Simulation summary

cubic zinc disulfide (ZnS2) (Pa-3) by r2SCAN+rVV10 → heat of formation -0.54 eV per atom
tetragonal thallium monosulfide (I4/mcm) by OFR2 → heat of formation -0.29 eV per atom [measured: formation enthalpy -52.72 kJ/mol, or -0.2732 eV/atom (298 K)]
cubic perovskite rubidium cobalt trifluoride by BLYP → heat of formation -2.31 eV per atom
hauerite (manganese disulphide) (Pa-3) by B3LYP → heat of formation -0.77 eV per atom [measured: formation enthalpy -53.5 kcal/mol (298 K)]
orthorhombic VAu2 (Cmcm) by r2SCAN+rVV10, corrected for spin-orbit coupling → heat of formation -0.18 eV per atom
CoP3 (Im-3) by r2SCANh → heat of formation -0.48 eV per atom [measured: formation enthalpy -204.6 kJ/mol, or -0.5301 eV/atom (298 K)]
B31 nickel monosilicide by RPBE → heat of formation -0.46 eV per atom [measured: formation enthalpy -89.6 kJ/mol (298 K)]
Cr2GaC (P63/mmc) by vdW-DF-cx → heat of formation -0.20 eV per atom
orthorhombic K2CuNbS4 (Fddd) by MS2 → heat of formation -1.11 eV per atom
LaPO4 (P21/c) by r2SCAN meta-GGA → heat of formation -3.26 eV per atom [measured: formation enthalpy -1994 kJ/mol, or -3.445 eV/atom (powder, 298 K, oxide melt solution calorimetry)]
chalcopyrite copper aluminium ditelluride by revPBE+D3 → heat of formation -0.17 eV per atom
1T-zirconium disulphide (P-3m1) by HSEsol → heat of formation -1.76 eV per atom [measured: formation enthalpy -138 kcal/mol (298 K)]
LiMgVO4 (Cmcm) by r2SCAN meta-GGA → heat of formation -2.73 eV per atom
GdRh (Pm-3m) by r2SCAN+D3 → heat of formation -0.79 eV per atom [measured: formation enthalpy -140 kJ/mol (298 K, high temperature calorimetry)]
BaSn5 (P6/mmm) by B3LYP → heat of formation -0.13 eV per atom
orthorhombic zirconium(III) iodide (ZrI3) (Pmmn) by PET-OMat (a learned potential that was trained on PBE), at its own relaxed structure and not DFT's (remark: in space group P6_3/mcm) → heat of formation -0.98 eV per atom [measured: ZrI3 (phase not stated): formation enthalpy -397.48 kJ/mol (298 K)]